Computed values

1. GeSiCSn (space group P3m1), -2% equibiaxial strain in (0001): MACE-MPA-0 (machine-learned potential) cell volume per atom 18.2 Å^3/atom
2. Mg2ZnO3 (space group P-3m1), -0.8% equibiaxial strain in (0001): rigid-ion Morse (force field) cell volume per atom 9.3 Å^3/atom
3. rutile niobium(IV) oxide: DFT-r2SCAN cell volume per atom 11.8 Å^3/atom; vs experiment: NbO2 (I41/a): volume 11.71 Å³/atom (diffraction)
4. Be3CdO4 (space group Pm), -1.5% equibiaxial strain in (001): CHGNet 0.3.0 (machine-learned potential) cell volume per atom 9.6 Å^3/atom
5. GaB5P3As3 (space group P3m1): DFT-r2SCAN cell volume per atom 13.9 Å^3/atom
6. WZrS3Se (space group P3m1), -1.2% biaxial strain in the (0001) plane: GFN1-xTB (tight binding) (remark: doubtful: it relaxed to a cell whose proportions differ from the given one's by over 8%) cell volume per atom 19.0 Å^3/atom
7. LaBiAl2O6 (space group P42/mcm), at 8 GPa: PET-OMAD-S (machine-learned potential) cell volume per atom 10.4 Å^3/atom
8. Pb2SnTiO6 (space group Fm-3m): DFT-PBEsol cell volume per atom 12.8 Å^3/atom
9. MgCd5S6 (space group P31m), ε_[0001] = +1%, uniaxial: PET-OMat-S (machine-learned potential) cell volume per atom 25.7 Å^3/atom
10. Co2Ni2SiGe (space group Pm), ε_[001] = -0.75%, uniaxial: DFT-PBEsol cell volume per atom 10.8 Å^3/atom
11. Cd3HgZn2Te6 (space group P3m1): DFT-PBE cell volume per atom 34.2 Å^3/atom
12. Zr2TiC3 (space group I4/mmm): DFT-PBE cell volume per atom 12.2 Å^3/atom
13. PtCoB2 (space group I-4m2): DFT-PBE cell volume per atom 9.4 Å^3/atom
14. InGaSSe (space group P-6m2): PBE+D3(BJ) cell volume per atom 25.1 Å^3/atom
15. Mo3TiN4 (space group R-3m): MACE-MPA-0 (machine-learned potential) cell volume per atom 10.3 Å^3/atom
16. HfSiC2 (space group P3m1): DFT-PBE cell volume per atom 13.2 Å^3/atom
17. Co15Al4 (space group P4/mmm), -1% equibiaxial strain in (001): DFT-PBEsol cell volume per atom 11.2 Å^3/atom
18. SnSi7 (space group R3m), -2% biaxial strain in the (0001) plane: DFT-PBE cell volume per atom 21.5 Å^3/atom
19. HfWC2 (space group P4/mmm): DFT-r2SCAN cell volume per atom 11.2 Å^3/atom
20. AlGa3O6 (space group R3): DFT-r2SCAN cell volume per atom 9.3 Å^3/atom
21. SnGeSi2O8 (space group P3), at 4 GPa: DFT-r2SCAN cell volume per atom 16.6 Å^3/atom
22. Pt3NiGeSi3 (space group Pm), ε_[100] = -1%, uniaxial: MACE-MPA-0 (machine-learned potential) cell volume per atom 14.8 Å^3/atom
23. Ti3Cu (space group Pm-3n): EAM (force field) cell volume per atom 16.5 Å^3/atom; vs experiment: Ti3Cu (P4/mmm): volume 15.53 Å³/atom (diffraction)
24. Ti2Mn6B5 (space group R-3m): DFT-PBE cell volume per atom 10.1 Å^3/atom